HSE06, corrected for spin-orbit coupling predicts that Sr2YTaO6 [P21/c] has a calculated band gap of 5.48 eV. In experiments on it, the optical gap is 4.7 eV (at room temperature, from the onset of optical absorption).
an optimally tuned hybrid with spin-orbit coupling gives spinel zinc cobaltite (after r2SCAN+U structural relaxation) a calculated band gap of 2.41 eV. When ZnCo2O4 (Fd-3m) is measured, the band gap is 1.3 eV (film, x-ray photoemission and absorption with optical spectroscopy).
HSE gives RbTi2(PO4)3 [R-3c] a calculated band gap of 4.47 eV.
mBJ predicts that Cs3Sb2I9 [P-3m1] (on the r2SCAN+rVV10 structure) has a calculated band gap of 1.67 eV. When it is measured, the band gap is 2.05 eV (layered perovskite).
r²SCANh predicts that Bi₄GeTe₇ [P3̄m1] has a calculated band gap of 1.37 eV. In experiments on it, the band gap is 0.22 eV (0 K, intrinsic conductivity against temperature).
HSE gives cubic nickel monoxide a calculated band gap of 4.51 eV. In the lab, it shows an optical gap of 3.8 eV (at an unstated temperature, by optical reflectance).
HSE predicts that K₃Cu₃Th₂S₇ (potassium copper thorium sulfide) [Cmcm] (geometry: r2SCAN) has a calculated band gap of 2.29 eV. When it is measured, the optical gap is 2.49 eV (at an unstated temperature, by optical spectroscopy).
HSE predicts that ErBiW2O9 [Pnma] (on the r2SCAN structure) (remark: 4f levels left out) has a calculated band gap of 4.19 eV.